Within r2SCAN+D3(BJ), Sc4GaN5 (R-3m) is found to have a directional harmonic mean hole mass ⟨1/mh*⟩⁻¹ of 0.656 m_e.

ZnP2 (I4122) was studied in GGA-PBEsol, where its directional harmonic mean hole mass ⟨1/mh*⟩⁻¹ equals 0.246 m_e, its Hill shear modulus equals 41.61 GPa, its Young's modulus (Voigt–Reuss–Hill average) equals 103.5 GPa, its elastic stiffness constant C11 equals 89.62 GPa and its elastic stiffness constant C12 equals 58.89 GPa. Measurements on ZnP2 (P21/c) find a hole mass of 4.27 m_e (along a, exciton reflectivity and transmission spectra). Measurements on ZnP2 (P41212) find a shear modulus of 39.3 GPa (single crystal, ultrasonic velocities).

Within SOGGA, trigonal BiMgCsBr6 (P312) (remark: doubtful) is found to have a directional harmonic mean hole mass ⟨1/mh*⟩⁻¹ of 5.998 m_e.

tetragonal SnMg2SiN4 (I-42m) was studied in PBEsol+D3(BJ), where its directional harmonic mean hole mass ⟨1/mh*⟩⁻¹ equals 1.345 m_e.

Within vdW-DF2, monoclinic HgZn2MgTe4 (Pm) is found to have a directional harmonic mean hole mass ⟨1/mh*⟩⁻¹ of 0.159 m_e.

Within r²SCAN, monoclinic SrBa3Si2S8 (C2) (remark: doubtful) is found to have a directional harmonic mean hole mass ⟨1/mh*⟩⁻¹ of 1.438 m_e.

Within vdW-DF3-opt2, hexagonal CaRbCO3F (P-6m2) (remark: doubtful) is found to have a directional harmonic mean hole mass ⟨1/mh*⟩⁻¹ of 1.546 m_e.

monoclinic Co2SbAsS2 (P2_1) was studied in GGA-PBEsol, where its directional harmonic mean hole mass ⟨1/mh*⟩⁻¹ equals 0.549 m_e, its Hill shear modulus equals 102.5 GPa, its Young's modulus (Voigt–Reuss–Hill average) equals 249.4 GPa, its Γ-point frequency of the computational cell's topmost phonon branch equals 387.2 1/cm, its energy relative to the composition-weighted average of CoAsS and CoSbS in their Pca21 forms equals 22.14 meV per atom and its Voigt-Reuss-Hill Poisson ratio ν_VRH equals 0.216.